Benchmark for Tm2O2Se (P-3m1)

Lattice constant a. Calculations give 3.736 Å with PBEsol. Experiment gives 3.774 Å (single crystal, 100 K, single-crystal X-ray diffraction).

Lattice constant c. Calculations give 6.783 Å with PBEsol. Measurements give 6.709 Å (single crystal, 100 K, single-crystal X-ray diffraction).